{"compound": "AcTa2Ru3", "space_group": "P4/mmm", "method": "r²SCAN", "volume per atom [Å3/atom]": 18.5}
{"compound": "Pt3InSn5", "space_group": "Imm2", "method": "r²SCAN", "volume per atom [Å3/atom]": 22.4}
{"compound": "YbPtInGa", "space_group": "Pnma", "method": "r²SCAN", "volume per atom [Å3/atom]": 20.3}
{"compound": "alpha-CaSiN2", "method": "r²SCAN", "volume per atom [Å3/atom]": 12.0, "lab value": "volume = 12.11 Å³/atom (150 K, diffraction)"}
{"compound": "CuHgZn2InS5", "space_group": "P1", "method": "r²SCAN", "volume per atom [Å3/atom]": 21.3}
{"compound": "Ba3CrN3", "space_group": "P6_3/m", "method": "r²SCAN", "volume per atom [Å3/atom]": 23.5}
{"compound": "YMgReN4", "space_group": "P4122", "method": "HSEsol", "volume per atom [Å3/atom]": 12.4}
{"compound": "Mg5Zn7O12", "space_group": "Pm", "method": "r²SCAN+rVV10", "volume per atom [Å3/atom]": 11.7}